Computed values

- Cd2Mg5O7 (R3m): r2SCAN meta-GGA density 4.166 g/cm³, mean distance to the nearest neighbour 2.006 Å, lattice constant a 3.300 Å, lattice constant c 58.13 Å, mean distance from the Mg site to its 4 nearest neighbours 1.998 Å
- KLiMgS$_{2}$ (No. 119): LAK volume 22.2 Å³/atom
- Ga$_{2}$AlNP$_{2}$ (No. 119), +1.5% uniaxial deformation along [001]: DFT (PBEsol) calculated smallest direct gap 0.490 eV
- B2 TiCo (Pm-3m), +3% biaxial strain in the (110) plane, other dimensions held: DFT-LDA density of states within about 0.2 eV of the Fermi level 1.410 states/eV per atom, mean Fermi velocity 3.061 10⁵ m/s, largest spin moment on one atom 0.000 μB
- HHgCl$_{3}$ (No. 2), at p = 3 GPa: rVV10 lowest optical phonon at the zone centre (negative if imaginary) 23.21 cm⁻¹
- Mo2Si (I4/mcm), +5.4% shear strain between [100] and [001]: mBEEF density of states within about 0.2 eV of the Fermi level 0.751 states/eV per atom, energy relative to the unstrained cell 19.20 meV/atom, shear stress 7.925 GPa
- BaAs$_{2}$O$_{4}$ (No. 166): GW (G₀W₀@r²SCAN) (remark: doubtful: differences from other cells or methods may come from unequal k-meshes, smearings or other settings) calculated band gap 3.24 eV
- AlLaZnIn$_{2}$ (No. 119): r²SCAN+SOC formation energy -0.40 eV/atom
- Nb$_{2}$Ti$_{3}$Mn (No. 166): DFT (PBEsol) (remark: without LO-TO splitting) highest zone-center phonon frequency 361 cm-1
- cinnabar-phase CdTe, +1% uniaxial deformation along [1$\bar{1}$00]: DFT-LDA (remark: without LO-TO splitting) highest zone-center phonon frequency 177 cm-1; vs experiment: unstrained CdTe (F-43m): highest zone-centre phonon 141 cm⁻¹ (Raman scattering)
- CdPb$_{2}$I$_{6}$ (No. 12), in the unit cell of MgPb$_{2}$I$_{6}$: r²SCAN+rVV10 (remark: without LO-TO splitting) highest zone-center phonon frequency 123 cm-1
- In$_{2}$GaAlSb$_{3}$As (No. 1), under biaxial strain of +2% in the (001) plane: DFT (PBEsol) energy relative to the unstrained cell 4.907 meV/atom, mean in-plane stress, positive in tension 1.298 GPa